formula, symmetry, theory, result, measured
alpha-BiBr, -, r2SCAN+rVV10 shifted to the HSE06 gap, refractive index extrapolated to infinite wavelength 2.96; electronic dielectric constant 8.78; refractive index at 589 nm 3.28; static electronic birefringence 0.217; birefringence value (Δn) at λ = 589 nm 0.514; energy at which direct absorption first reaches 1 per micrometre 1.13 eV, -
gamma-CaP₂O₆, "Cc, No. 9", r²SCAN, energy above the convex hull 0.0 meV/atom; cohesive energy 5.60 eV atom⁻¹; density 2.79 g cm⁻³, CaP2O6 (phase not stated): density = 2.82 g/cm³ (298 K)
Pd₂LaSrP₂, "P6₃/mmc, No. 194", r²SCAN, density of states at the Fermi level 0.22 per eV per atom, -
YCu2, P6/mmm, r²SCAN, cell volume per atom 18.2 Å^3/atom, YCu2 (Imma): volume = 18.07 Å³/atom (diffraction)